DFT results

formula; space group; system; theory; theoretical band gap [eV]; measured
Mo4STe7; No. 156; +1.2% biaxial strain in the (0001) plane; DFT (PBE); 0.00; -
Pb2SSe; No. 123; +3% uniaxial strain along [001]; revPBE; 0.26; unstrained PbS0.5Se0.5 (alloy, Fm-3m): band gap = 0.33 eV (300 K)
YScAlN3; No. 44; -; PBEsol0; 2.20; -
NaIn; No. 12; -; DFT-LDA; 0.00; -
GaAlO3; No. 140; at 16 GPa; HSE06@PBE; 1.83; GaAlO3 (alloy, R-3c): band gap = 6.45 eV (film, XPS energy-loss onset)
Ti2Nb3CrN6; No. 8; -; HSE06 hybrid DFT; 0.00; -
SnPd4Te5Se5; No. 156; -0.75% uniaxial strain along [1-100]; r²SCAN+rVV10; 0.00; -
hexagonal La2O3; P-3m1; +1% uniaxial strain along [0001]; HSE06@PBE; 5.82; unstrained La2O3 (P-3m1): band gap = 5.4 eV (single crystal, optical absorption edge)
LaZnPO; No. 129; -; r²SCAN0; 2.39; band gap = 1.5 eV (approximate)
thortveitite-type indium pyrosilicate; -; -; r2SCAN meta-GGA; 3.60; -
CdV2O6 (cadmium metavanadate); No. 225; -; r²SCAN+rVV10; 0.24; -
TaNbP2; No. 25; +0.5% uniaxial strain along [100]; DFT (PBEsol); 0.00; -